Simulation summary

Crystal & Space group & Method & Volume [Å³/atom] & lab value \\
\hline
LaYO4 & Cm, no. 8 & r2SCAN+D3(BJ) & 14 & - \\
Ti2Ni2GaBi & I-42d, no. 122 & SevenNet-l3i5 (machine-learned potential) & 17 & - \\
PdNiAuIn2 & P3m1, no. 156 & HISS & 18 & - \\
Cu2ZnGeSe4 & C2 & MACE-MPA-0 (machine-learned potential) & 23 & Cu2ZnGeSe4 (I-42m): volume 21.73 Å³/atom (diffraction) \\
AgCuAl2S4 & I-42m, no. 121 & GGA-PBEsol & 19 & - \\
MgHgSe2 & Cm, no. 8 & MACE-MPA-0 (machine-learned potential) & 29 & - \\
La3ScI4Br4 & Cm & rVV10 & 36 & - \\
Au5Ag2Al & Pbam, no. 55 & EAM (force field) & 17 & - \\